DFT results

| Compound | Symmetry | System | Theory | Result | observed |
|---|---|---|---|---|---|
| monoclinic bismuth selenoiodide (BiSeI) | P2₁/m | - | r2SCAN+D3(BJ) | V/N 36.0 Å3/atom | BiSeI (Pnma): volume = 32.34 Å³/atom (293 K, diffraction) |
| rhombohedral In₂YKCl₆ | R3 | - | r2SCAN-L | harmonic mean of the directional hole effective masses 4.276 m_e | - |
| inverse perovskite AlTi₃N | - | +1.5% isotropic strain within the (111) plane | SCAN+rVV10 | V/N 14.1 Å3/atom | - |
| TiSSe | - | two-dimensional crystal | DFT (PBEsol) | calculated band-gap energy 0.00 eV | - |